DFT results

Task: estimate the PBE+D3 result for Ag4In2SnSb (Pmm2) (at 4.5 GPa).
Answer: average volume per atom 20.7 Å^3/atom

Task: estimate the HSE06@PBE result for a sheet of HfSn3S8 (-1% biaxial strain in its plane).
Answer: theoretical minimum direct band gap 1.828 eV

Task: estimate the PBE+D3(BJ) result for AlBNP (P-6m2) (remark: doubtful).
Answer: ε∞ (isotropic average) 11.31

Task: estimate the PBEsol result for Bi2TiCoO6 (Fm-3m).
Answer: net spin moment 0.05 μ_B/atom

Q: What does PBE give for B2AsSb (R3m) (ε_[0001] = -2%, uniaxial)?
A: The theoretical minimum direct band gap is 1.198 eV.

Task: estimate the LDA (VWN) result for CrBr2 (C2/m) (remark: not the ground state).
Answer: highest spin moment of any atom 3.517 Bohr magnetons

Q: What does TPSS give for NbWS3Te (P3m1) (-3% biaxial strain in the (0001) plane)?
A: The DOS near EF (about ±0.2 eV) is 0.314 states/eV per atom.

Q: What does PET-OMat-S (machine-learned potential) give for Sn3Si3C4Ge2 (P3m1) (remark: doubtful: it includes the strain energy of another functional's geometry)?
A: The formation energy per atom is 0.44 eV/atom.

Q: What does PBE give for LuTlTe2 (I4/mcm)?
A: The average volume per atom is 35.9 Å^3/atom.

Task: estimate the MACE-MPA-0+D3(BJ) (machine-learned potential) result for Cd4ZnSe4Te (R3m) (ε_[0001] = +2%, uniaxial).
Answer: E_strain 2.010 meV per atom and σ (uniaxial, tension positive) 1.139 GPa

Q: What does r²SCAN give for Sr2ZrRuO6 (P4/mmm) (initial space group P4/mmm)?
A: The theoretical E_gap is 0.00 eV.

Task: estimate the GFN1-xTB (tight binding) result for SnSi7C4Ge4 (P3m1).
Answer: DOS near EF (about ±0.4 eV) 0.171 states/eV per atom, single-crystal elastic constant C11 152.9 GPa, single-crystal elastic constant C12 66.77 GPa, single-crystal elastic constant C13 20.01 GPa, single-crystal elastic constant C33 122.1 GPa and single-crystal elastic constant C44 -51.32 GPa

Q: What does PBE give for Hf2WSiO8 (I-4m2) (remark: without LO-TO splitting)?
A: The highest-frequency Γ mode without LO–TO splitting is 901 cm⁻¹.

Task: estimate the r²SCAN result for RbP2BiSe6 (P21) (remark: doubtful: it includes the strain energy of another functional's geometry).
Answer: formation energy per atom -0.50 eV/atom

Q: What does PBEsol give for wurtzite InSb (biaxially strained by +1% in the (0001) plane)?
A: The E_strain is 1.521 meV per atom and the mean in-plane stress (negative in compression) is 0.860 GPa.

Task: estimate the PBE result for SiC (Pmm2) (biaxially strained by +2.4% in the (010) plane) (remark: doubtful).
Answer: E_strain 14.03 meV per atom

Q: What does PBEsol give for an atomically thin sheet of ZrSnS2Se2?
A: The electron work function is 6.15 eV.

Q: What does SevenNet-l3i5 (machine-learned potential) give for La2CuSnO6 (R-3) (remark: without LO-TO splitting)?
A: The highest-frequency Γ mode without LO–TO splitting is 564 cm⁻¹.

Task: estimate the GLLB-SC result for TiCl4 (P2/c) (with the lattice vectors of ZrCl4).
Answer: theoretical minimum direct band gap 4.056 eV

Q: What does GW (G₀W₀@PBE) give for cubic perovskite CsHgF3 (Pm-3m)?
A: The theoretical E_gap is 2.42 eV.

Q: What does r²SCAN give for CdHgZnTe3 (P3m1) (biaxially strained by -3.6% in the (0001) plane)?
A: The wavenumber of the lowest-lying optical phonon at the Brillouin zone centre (negative if imaginary) is 20.61 cm⁻¹.

Q: What does r²SCAN give for TiMn2B6 (R-3m)?
A: The net spin moment is 0.63 μ_B/atom.

Task: estimate the PBEsol result for Cu2AlGaO4 (P-3m1).
Answer: average electron effective mass 0.52 m0

Task: estimate the r²SCAN result for MgZnSn2O6 (R3).
Answer: average electron effective mass 0.27 m0

Q: What does PBE give for Sn3GeTe4 (R3m) (remark: doubtful: the gap is so narrow that the bands may be crossed or inverted)?
A: The theoretical E_gap is 0.08 eV.

Task: estimate the PBE result for α-quartz SiO2 (P3221) (-1% biaxial strain in the (0001) plane).
Answer: average volume per atom 13.2 Å^3/atom
In experiments on unstrained SiO2 (P3221), the volume is 12.56 Å³/atom (diffraction).

Q: What does LDA give for BaHfZn2 (P4/mmm) (-1% uniaxial strain along [110])?
A: The theoretical E_gap is 0.00 eV.

Task: estimate the r²SCAN result for Cu4MgGa (P-6m2) (external pressure of 10 GPa).
Answer: DOS near EF (about ±0.2 eV) 0.204 states/eV per atom

Task: estimate the rSCAN result for BaSrTi2O6 (R3m).
Answer: hole effective mass (harmonic mean over directions) 1.177 m0

Q: What does LAK give for columbite-type SnO2?
A: The theoretical E_gap is 2.10 eV.
Experimentally, SnO2 (Pbcn) has a band gap of 3.74 eV (film, optical transmission).

Q: What does EAM (force field) give for Ti3Cu2Al (Pmmn) (ε_[010] = +0.8%, uniaxial) (remark: doubtful: it relaxed to a cell whose proportions differ from the given one's by over 8%)?
A: The average volume per atom is 15.6 Å^3/atom.

Task: estimate the HSE06@PBE result for Rb2MgZnF6 (P4/mmm) (+1.5% biaxial strain in the (001) plane).
Answer: theoretical minimum direct band gap 8.124 eV